[HISS+SOC] trigonal CdZn₃Se₄ (No. 156): calculated band gap = 2.16 eV [measured: CdZn3Se4 (alloy, F-43m): band gap = 2.46 eV (film, 15 K, photoluminescence)]
[MS0] monoclinic TiO₂ (No. 12): heat of formation = -3.28 eV per atom [measured: TiO2 (phase not stated): formation enthalpy = -3.246 eV/atom (298.15 K)]
[optB88-vdW] trigonal Cs₂AgRhCl₆ (No. 164): B_0 = 15 GPa
[r²SCAN+D3(BJ)-ATM] monoclinic CsKAuP (No. 11) (remark: doubtful): static dielectric constant κ = 11.8